Simulation summary

Calculations on a sheet of In2SeS (R3m) (4 layers) with PBE0@PBE (remark: doubtful) yield an electron affinity of 4.71 eV.

Calculations on the (11-20) surface of NaNbO2 (P63/mmc) (7.4 Å film) with revPBE yield an electron affinity of 1.79 eV.

Calculations on a sheet of Bi2Sb2SeS3Te2 (Pm) (2 layers) with PBE+D3(BJ) yield a cleavage energy of 0.38 J/m².

Calculations on a neutral vacancy on the indium sublattice in tetragonal Al2GaInN4 (P-42m) (calculated in a cell of 32 atoms) with PBEsol (remark: doubtful) yield a computed gap between filled and empty levels of 0.551 eV.

With vdW-DF-cx, we obtain for rock-salt AgBr (Fm-3m) a volume of 23.7 Å³ per atom. When it is measured, the volume is 24.04 Å³/atom (diffraction).

With LDA, we obtain for neutral nitrogen at an interstitial site in cubic Laves phase Ir2Sr (in the strontium-rich limit, using a cell of 24 atoms) (remark: doubtful: it includes the strain energy of another functional's geometry) a formation energy of -1.31 eV.

With r2SCAN, we obtain for an aluminum substitutional on zinc (next to 2 S, 1 Se and 1 Te) in trigonal Zn6SeS2Te3 (P31m) (sublattice concentration 1/18) a computed widest gap near the Fermi level of 0.794 eV and a computed gap between filled and empty levels of 0.000 eV.

Calculations on tetragonal copper niobium selenide (Cu3NbSe4) (P-42m) (-3% biaxial strain in the (001) plane, indexed on the ordered cell) with HSE06 yield a computed widest gap near the Fermi level of 1.947 eV and a computed gap between filled and empty levels of 1.947 eV. As measured, unstrained Cu3NbSe4 (P-43m) has a band gap of 2.14 eV (powder, optical absorption).

With PBEsol, we obtain for the (001) surface of ZrAgGe (I4/mmm) (7.2 Å film) a density of states within about 0.2 eV of the Fermi level of 0.373 states/eV per atom.

With RPBE, we obtain for monoclinic PbMg(001) (C2/m) (film thickness 21.4 Å) a work function of 3.78 eV.

Calculations on an indium substitutional on aluminum in triclinic GaAlO3 (P-1) (sublattice concentration 1/6) with PBE (remark: doubtful: it includes the strain energy of another functional's geometry) yield a substitution energy of 4.55 eV.

Calculations on the (110) facet of cubic diamond (carbon) (hydrogen-terminated film, 18.9 Å thick) with LDA yield an electron affinity of 1.13 eV.

With LDA, we obtain for a neutral vacancy on the sodium sublattice (site 2 of 2) in cubic Zn3Na2Te4 (P-43m) (calculated in a cell of 36 atoms) a mean outward shift of the defect site's first shell of neighbours of -0.373 Å and a largest shift of a host atom of 0.373 Å.

Calculations on rhombohedral AlGaPSb(11-20) (R3m) (film thickness 8.2 Å) with revPBE yield an ionization energy of 4.94 eV.

Calculations on monoclinic Ni3Fe2Mn(001) (P2/m) (film thickness 12.2 Å) with PBEsol yield a surface energy of 2.53 J/m².

With RPBE, we obtain for the (0001) facet of karelianite (vanadium sesquioxide) (film thickness 7.1 Å) a density of states within about 0.2 eV of the Fermi level of 0.531 states/eV per atom, a spin polarisation near the Fermi level of 85.23 % and a largest spin moment on one atom of 1.797 μB.

Calculations on neutral selenium on the tungsten site in hexagonal WNbSe4 (P-6m2) (referenced to the elemental phases, 24 atoms per supercell, biaxial ε∥ = -2.4% in (0001)) with PET-OMat-S (machine-learned potential) (remark: doubtful: it includes the strain energy of another functional's geometry) yield a formation energy of 4.59 eV.

With SevenNet-l3i5 (machine-learned potential), we obtain for an oxygen substitutional on nitrogen (next to 3 Ga and 3 Sc) in monoclinic Ga2Sc3N5 (C2/m) (sublattice concentration 1/15) a substitution energy of -2.80 eV.

With PW91, we obtain for the (010) facet of monoclinic rhodium silicide (RhSi) (P21/c) (film thickness 9.2 Å) a density of states within about 0.2 eV of the Fermi level of 0.311 states/eV per atom.

Calculations on neutral silicon on the palladium site (site 1 of 2) in orthorhombic PdPt3Si2 (Amm2) (calculated in a cell of 36 atoms) with PBEsol yield a mean outward shift of the defect site's first shell of neighbours of 0.026 Å and a largest shift of a host atom of 0.259 Å.

With HSEsol, we obtain for a neutral H interstitial in GaAl3N4 (Pmc21) (32-atom cell) (remark: doubtful) a net spin moment of the cell of 0.500 μB and a largest spin moment on one atom of 0.167 μB.

With PBEsol, we obtain for trigonal HgCdSTe (P3m1) a bulk modulus of 48 GPa.

Calculations on monoclinic VTiHf2O8 (Cm) with PBE yield a density of 6.026 g/cm³, a mean distance to the nearest neighbour of 1.900 Å, a lattice constant a of 12.71 Å, a lattice constant b of 3.886 Å, a lattice constant c of 6.801 Å and a β of the conventional cell of 106.8 °.

Calculations on Cu2InAlO4 (Pnnm) with PBE yield a volume of 12.2 Å³ per atom.